[DFT-PBE] intermetallic Na₂NiSn₃ (P6₃/mmc, No. 194): E_f = -0.15 eV per atom
[DFT-PBE] ordered Hf₀.₄Zr₀.₆C (R-3m, No. 166), under biaxial strain of -0.5% in the (10-10) plane: unit-cell parameter a = 3.315 Å, unit-cell parameter c = 40.37 Å, D_calc = 8.988 g/cc, average nearest-neighbour interatomic distance = 2.331 Å, shortest Hf–neighbor distance in the first coordination shell = 2.321 Å, distance from Hf to its farthest first-shell neighbor = 2.333 Å
[SevenNet-0 (machine-learned potential)] ordered Ge₀.₂₅Si₀.₇₅ (Imm2, No. 44), under biaxial strain of +1.5% in the (010) plane (remark: without LO-TO splitting): maximum zone-center phonon frequency (no LO-TO splitting) = 389 1/cm; vs experiment: Ge0.25Si0.75 (diamond-type random alloy, Fd-3m): highest zone-centre phonon = 502 cm⁻¹ (film, 300 K, Raman scattering)
[PET-MAD-S 1.6 (machine-learned potential)] Ta₂TiCN₂ (Amm2, No. 38): incompressibility = 272 GPa
[DFT-PBE] potassium lanthanum tin oxide KLaSn₂O₆ (P4/mmm, No. 123), +2% biaxial (110) strain at constant perpendicular cell length: average nearest-neighbour interatomic distance = 2.234 Å, shortest La–neighbor distance in the first coordination shell = 2.744 Å, distance from La to its farthest first-shell neighbor = 2.948 Å
[PBE+U] strontium manganese fluoride Sr₄Mn₃F₁₄ (P-62m, No. 189): magnetization M = 0.24 Bohr magnetons per atom
[DFT-PBEsol] ordered Hf₀.₇₅Ti₀.₂₅N (Pm-3m, No. 221), under biaxial strain of -1.5% in the (001) plane: mean density of states in a window of roughly ±0.2 eV centred on EF = 0.365 states/eV per atom
[HSE06@PBE] TlCaBr3 (Pm-3m), on the lattice of CsCaBr3: computed Eg^dir = 4.705 eV
[DFT-PBEsol] intermetallic PtCuAl₄ (Cmmm, No. 65), pressurized to 3 GPa: mean density of states in a window of roughly ±0.2 eV centred on EF = 0.327 states/eV per atom
[PET-OMAD-S (machine-learned potential)] ZrTa2TiSi4 (Pmm2) (remark: doubtful: it relaxed to a cell whose proportions differ from the given one's by over 8%; without LO-TO splitting): maximum zone-center phonon frequency (no LO-TO splitting) = 451 1/cm
[DFT-PBE] InS (indium monosulfide), two-dimensional crystal, uniaxially strained in-plane by +0.8%, normal to a shortest lattice vector: CBM effective mass = 0.24 m0
[DFT-PBEsol] Ta₂O₅ (tantalum pentoxide) (P-1, No. 2): mean atomic volume = 13.8 Å3/atom; vs experiment: Ta2O5 (Pmmm): volume = 12.73 Å³/atom (diffraction)
[DFT-PBEsol] GeTi₂O₆ (C222, No. 21) (remark: doubtful): CBM effective mass = 1.56 m0
[DFT (LDA)] tetragonal SrCuO₂: mean density of states in a window of roughly ±0.2 eV centred on EF = 0.171 states/eV per atom, mean magnitude of the group velocity on the Fermi surface = 6.935 10⁵ m/s
[optB88-vdW] TiNb2MoN4 (P3m1), -1% biaxial strain in the (11-20) plane: mean density of states in a window of roughly ±0.2 eV centred on EF = 0.416 states/eV per atom
[GFN1-xTB (tight binding)] ordered W₀.₅Mo₀.₅SSe (P-6m2, No. 187), uniaxial strain ∥ [1-100]: +2%, transverse dimensions constant: energy difference ΔE with respect to the unstrained lattice = 3.574 meV atom⁻¹, axial stress under uniaxial loading (tensile positive) = 3.082 GPa
[MS2] K5LiSe3 (P-62m) (remark: doubtful): harmonic mean of the directional hole effective masses = 2.446 m0
[DFT-PBEsol] In₃GaNSb₃ (Pmm2, No. 25): incompressibility = 56 GPa
[PET-OMat-S (machine-learned potential)] Mn₂PI (R-3m, No. 166): lowest zone-center optical phonon frequency (negative if imaginary) = -26.46 1/cm
[DFT-r2SCAN] LaReSbBi (I4/mmm, No. 139): mean density of states in a window of roughly ±0.2 eV centred on EF = 0.676 states/eV per atom
[rVV10] ordered Ge₁.₅Si₀.₅C (P3m1, No. 156): E_f = 0.34 eV per atom
[DFT-PBEsol] CuIn₂SbS₂ (I-4m2, No. 119): Voigt–Reuss–Hill shear modulus = 19.74 GPa, Hill-averaged Young's modulus = 53.32 GPa, C11 = 98.60 GPa, C12 = 35.97 GPa, C13 = 50.20 GPa, C33 = 68.37 GPa
[SevenNet-l3i5 (machine-learned potential)] ordered Ge₀.₃Si₀.₇ (Cm, No. 8), -2.4% uniaxial strain parallel to [010]: mean atomic volume = 21.1 Å3/atom
[DFT-PBE] Y₂Te₂S, two-dimensional crystal: VBM depth below vacuum = 5.70 eV
[DFT-r2SCAN] HfN (hafnium nitride) (P6₃/mmc, No. 194) (remark: without LO-TO splitting): maximum zone-center phonon frequency (no LO-TO splitting) = 648 1/cm
[SevenNet-l3i5 (machine-learned potential)] Ca2ZrTiO6 (I4/m): lowest zone-center optical phonon frequency (negative if imaginary) = -146.7 1/cm
[DFT-r2SCAN] lanthanum ruthenium iron silicide La₂Ru₃Fe₃Si₄ (P2/m, No. 10), -1% uniaxial strain parallel to [010]: mean density of states in a window of roughly ±0.4 eV centred on EF = 0.565 states/eV per atom, spin polarization P close to the Fermi level = -35.83 %, maximum local spin moment = 2.014 μB
[DFT-HSE06] ordered Ge₀.₅Si₀.₅N (P3m1, No. 156): computed band gap = 2.11 eV
[PBE+D3(BJ)] SbVSe₄ (P-6m2, No. 187), under biaxial strain of +2% in the (0001) plane: magnetization M = 0.15 Bohr magnetons per atom
[DFT-PBE] PbGeSe₄ (Cmmm, No. 65) (remark: without LO-TO splitting): maximum zone-center phonon frequency (no LO-TO splitting) = 173 1/cm
[PET-OMat-S (machine-learned potential)] ruthenium nickel silicide RuNi₇Si₄ (P-3m1, No. 164): Voigt–Reuss–Hill shear modulus = 64.32 GPa, Hill-averaged Young's modulus = 175.2 GPa, C11 = 340.4 GPa, C12 = 216.4 GPa, C13 = 124.2 GPa, C33 = 314.4 GPa
[DFT-HSE06] Mg₄Sb₂O₉ (P-3c1, No. 165): computed band gap = 4.41 eV